Computed values

| Crystal | Space group | System | Method | Remark | Result | lab value |
|---|---|---|---|---|---|---|
| In2GaPBi2 | I-4m2 | on the lattice of In2GaPSb2 | DFT (LDA) | - | bulk modulus 65 GPa | - |
| tetragonal Pd6NiGa | P4/mmm, #123 | - | DFT-PBEsol | - | energy of formation -0.2 eV/atom | - |
| orthorhombic Ag2InSbSe4 | Cmme, #67 | - | DFT-PBEsol | - | calculated band gap 0.0 eV | - |
| NaAg3ZrSe2S2 | Cmm2 | - | DFT-r2SCAN | - | calculated band gap 1.6 eV | - |
| monoclinic ordered VZrSe3.5Te0.5 | Pm, #6 | - | vdW-DF2 | doubtful: it includes the strain energy of another functional's geometry | energy of formation -0.9 eV/atom | - |
| tetragonal LiAsO2 | P4/nmm, #129 | - | mBEEF | - | volume 11 Å³/atom | - |
| trigonal ordered LiTaSe1.5S0.5 | P3m1, #156 | - | DFT-r2SCAN | - | bulk modulus 79 GPa | - |
| hexagonal ZnS | P6_3mc, #186 | - | DFT-HSE06 | - | volume 20 Å³/atom | volume = 19.78 Å³/atom (16-layer polytype, diffraction) |
| orthorhombic Sr2PbSb2 | Cmc2_1, #36 | - | vdW-DF-cx | - | energy of formation -0.8 eV/atom | - |
| monoclinic LuBi3Mo4N12 | C2, #5 | - | DFT-PBEsol | - | volume 15 Å³/atom | - |
| tetragonal Zn2TiO4 | - | -1.5% biaxial strain parallel to (001) | rigid-ion Morse (force field) | - | volume 11 Å³/atom | unstrained Zn2TiO4 (P4322): volume = 10.81 Å³/atom (diffraction) |
| monoclinic C3H9Br2IO | C2/c, #15 | - | DFT-r2SCAN | - | energy of formation -0.3 eV/atom | - |
| orthorhombic Ag3Co5 | Pmm2, #25 | - | MACE-MPA-0 (machine-learned potential) | - | bulk modulus 133 GPa | - |
| NbW2Mo8 | C2/m | +2.4% biaxial strain in the (001) plane | MACE-MPA-0 (machine-learned potential) | - | energy relative to the unstrained cell 21.66 meV/atom; mean in-plane stress, positive in tension 8.825 GPa | - |
| monoclinic ZrTa3Pt2Ge4 | Cm, #8 | uniaxial strain ε = +0.5% along [001] | DFT-PBEsol | - | calculated band gap 0.0 eV | - |
| monoclinic Sn4H8N2S2 | C2/c, #15 | +1% biaxial strain parallel to (001) | rVV10 | - | mean electron mass 0.61 m_e | - |